Calculated properties

Hf₃ZrC₂Sn₂ (112̄0) (space group P3m1, trigonal), 8.3 Å thick by HSE06 -> calculated band gap 0.00 eV
MoWZrN₂ (010) (space group Cc, monoclinic), 5.2 Å thick by TM -> density of states within about 0.2 eV of the Fermi level 0.498 states/eV per atom
fluorite-type CoSi₂ (space group Fm3̄m, cubic), As(Co) center, 1 out of 8 by PBEsol -> density of states within about 0.4 eV of the Fermi level 0.241 states/eV per atom
Zn₃Cd₄S₆Se (space group R3m, rhombohedral), neutral V(Cd) center (site 1 of 4), relative to the pure elements, supercell of 42 atoms by GAM (remark: doubtful: it includes the strain energy of another functional's geometry) -> defect formation energy 3.44 eV
YNaSSe (space group R3m, rhombohedral), P(Se) center, 1 out of 7 by r2SCAN -> lattice constant a 4.036 Å, lattice constant c 20.45 Å, mean distance from the doped site to its 6 nearest neighbours 2.893 Å, change in volume per atom -0.228 %
AlAgO₂ (110) (space group I4̄2d, tetragonal), 7.0 Å thick by r2SCAN+D3(BJ) -> ionization energy 5.93 eV
SnZrS₄ (space group C2/m, monoclinic), neutral V(S) center (next to 2 Sn and 1 Zr), relative to the pure elements, supercell of 36 atoms by r2SCAN+D3(BJ) -> defect formation energy 2.87 eV
ThNCl (space group P4/nmm, tetragonal) by HSE12+SOC -> calculated band gap 4.06 eV; vs experiment: band gap 3.79 eV (UV-vis diffuse reflectance)
ordered PbS₀.₂Se₀.₈ (space group Immm, orthorhombic) by HSE06 -> volume 28.8 Å³/atom
RuBe₂ (101̄0) (space group P6₃/mmc, hexagonal), 7.5 Å thick by HSE03 -> calculated band gap 0.00 eV; vs experiment: bulk RuBe2 (phase not stated): band gap 0 eV (a metal, no gap)
AuRbCl₄ (space group C2/c, monoclinic), neutral V(Cl) center (2-fold site), calculated in a cell of 36 atoms by r2SCAN -> mean outward shift of the defect site's first shell of neighbours 0.082 Å, largest shift of a host atom 0.296 Å
Zn₂Ag₆Au (space group C2/m, monoclinic) by HSE06 (remark: doubtful) -> density of states within about 0.2 eV of the Fermi level 0.256 states/eV per atom
PtLa₆Se₅ (space group C2/m, monoclinic), neutral Oᵢ center, calculated in a cell of 36 atoms by PBEsol -> density of states within about 0.4 eV of the Fermi level 0.560 states/eV per atom
GaCuLaCa (space group F4̄3m, cubic) by r2SCAN+SOC -> energy of formation -0.35 eV/atom
VTiZrSe₆ (space group Cm, monoclinic) by r2SCAN+D3(BJ) -> density of states within about 0.4 eV of the Fermi level 0.371 states/eV per atom, spin polarisation near the Fermi level 59.32 %, shear modulus (Hill average) 14.65 GPa, Young's modulus (Hill average) 38.43 GPa, largest spin moment on one atom 1.423 μB, energy of mixing from Ti2VSe6 and Zr2VSe6 in the C2/m structure 8.825 meV/atom
Cd₂PbCs₂Se₄ (space group C2/m, monoclinic) by HSE06 -> mean distance from Cs to its 14 nearest neighbours 4.039 Å
ZrZn3 (space group P63/mmc), neutral Zr vacancy, 24-atom cell, Zn-rich by PET-MAD-S 1.6 (machine-learned potential) -> defect formation energy 0.67 eV
CuBC₄N₄ (space group P4̄3m, cubic), Hg(Cu) center, 1 out of 4 by r2SCAN -> lattice constant a 5.549 Å, mean distance from the doped site to its 4 nearest neighbours 2.515 Å, change in volume per atom 9.277 %
Rh₃Mn₂Ge (space group P3̄m1, trigonal) by r2SCAN -> density of states within about 0.2 eV of the Fermi level 0.257 states/eV per atom, spin polarisation near the Fermi level 49.43 %, shear modulus (Hill average) 96.23 GPa, Young's modulus (Hill average) 248.1 GPa, elastic constant C11 331.8 GPa, elastic constant C12 136.5 GPa
Sn₂CuPd₅ (space group Pbam, orthorhombic), neutral V(Pd) center (site 2 of 3), calculated in a cell of 32 atoms by HSE03 -> density of states within about 0.4 eV of the Fermi level 0.306 states/eV per atom
CrW₃B₄ (100) (space group Imm2, orthorhombic), 6.1 Å thick by PBEsol -> density of states within about 0.2 eV of the Fermi level 0.661 states/eV per atom
NiCo₂La₆ (101̄0) (space group P3̄1m, trigonal), 11.9 Å thick by PBEsol -> density of states within about 0.2 eV of the Fermi level 1.152 states/eV per atom
Sr4BiTe2Br (space group I4/mmm), (100) surface, 16.4 Å film by PBEsol -> electron affinity 2.71 eV
ZnAu₄Ge (space group Fddd, orthorhombic) by r2SCAN -> density of states within about 0.4 eV of the Fermi level 0.343 states/eV per atom